Simulation summary

With PBEsol, we obtain for Al₂In (I4/mmm, #139) a mean atomic volume of 19.4 Å³ per atom.
With r2SCAN, we obtain for CdMg2O3 (P-3m1) a mean atomic volume of 10.5 Å³ per atom.
With MACE-MPA-0 (machine-learned potential), we obtain for CO₃Sr (R3m, #160) (uniaxial [11̄00] strain of +1%) a mean atomic volume of 13.7 Å³ per atom. As measured, unstrained CO3Sr (Pnma) has a volume of 12.76 Å³/atom (diffraction).
Calculations on CdPt₄ (R3̄m, #166) with PET-OMAD-S (machine-learned potential) yield a mean atomic volume of 15.6 Å³ per atom.
With PET-OMat-S (machine-learned potential), we obtain for Ti3SiC (Pm-3m) a mean atomic volume of 14.0 Å³ per atom.
Calculations on HgMoO₄ (C2/c, #15) ((100)-plane biaxial strain: -2.4%) with vdW-DF3-opt1 yield a mean atomic volume of 13.2 Å³ per atom. Experimentally, unstrained HgMoO4 (C2/c) has a volume of 13.58 Å³/atom (diffraction).
With AM05, we obtain for IrTa₂ (I4/mmm, #139) a mean atomic volume of 16.5 Å³ per atom.
Calculations on Cl₂OS (P2₁/m, #11) (under 1 GPa pressure) with HSE06+D3(BJ) yield a mean atomic volume of 22.4 Å³ per atom.